First-principles data

According to r²SCAN, RuO$_2$ (space group P4$_2$/mnm, no. 136) ((001) biaxial strain, ε = +3%) has a volume of 10.8 Å³/atom. Experimentally, unstrained RuO2 (P42/mnm) has a volume of 10.46 Å³/atom (diffraction).
At the PBEsol level, ceria (CeO$_2$) shows a volume of 13.1 Å³/atom. When it is measured, the volume is 13.20 Å³/atom (diffraction).
According to r²SCAN, SnO$_2$ (space group Cc, no. 9) has a formation energy of -1.42 eV/atom. When SnO2 (tetragonal, P42/mnm) is measured, the formation enthalpy is -580.7 kJ/mol, or -2.006 eV/atom (298 K).
At the PBEsol level, NiAs-type PtSn (space group P6$_3$/mmc, no. 194) (at 4 gigapascals) shows a computed band gap of 0.00 eV. Measurements on PtSn (B8_1, P63/mmc) at ambient pressure find a band gap of 0 eV (a metal, no gap).
According to PBE, InAl$_2$P$_2$As (space group I$\bar{4}$m2, no. 119) ((001) biaxial strain, ε = +3%) has a computed band gap of 1.40 eV.
According to PBEsol, TaWSi$_4$ (space group Cmmm, no. 65) has a lattice constant a of 4.570 Å, a lattice constant b of 7.967 Å, a lattice constant c of 4.567 Å, a density of 9.531 g/cm³ and a mean distance to the nearest neighbour of 2.641 Å.
According to r²SCAN, ordered Sc$_{0.5}$Ga$_{0.5}$N (space group R$\bar{3}$m, no. 166) (lattice fixed to that of ScInN$_2$) has a computed band gap of 1.87 eV.
At the PBEsol on HSE06 bands with spin–orbit coupling level, 3C-SiC (space group F-43m) (at 20 GPa) shows an electron mobility at 300 K (mean over directions) of 2180 cm²/(V s) and a hole mobility at 300 K (mean over directions) of 142.1 cm²/(V s). As measured, SiC (3C, F-43m) has a hole mobility of 0.005 m²/(V s) (300 K, undoped). As measured, SiC (3C, F-43m) at ambient pressure has an electron mobility of 1000 cm²/(V s) (300 K, Hall mobility).
According to r²SCAN, tetra-auricupride (AuCu) has a density of states within about 0.2 eV of the Fermi level of 0.291 states/eV per atom and a mean Fermi velocity of 11.75 10⁵ m/s.
At the MACE-MPA-0 (machine-learned potential) level, zinc-blende ZnS (under uniaxial strain of +1.5% in the [111] direction) shows a volume of 20.4 Å³/atom. Experimentally, unstrained ZnS (F-43m) has a volume of 19.84 Å³/atom (diffraction).
At the LDA level, LaScO$_3$ (space group P$\bar{6}$m2, no. 187) shows a volume of 17.8 Å³/atom. Experiment gives LaScO3 (Pnma) a volume of 13.31 Å³/atom (diffraction).
At the PBEsol level, TaCoNiAl (space group P4mm) (on the lattice of TaRuNiAl) (remark: doubtful) shows a Drude plasma energy (along c) of 4.532 eV.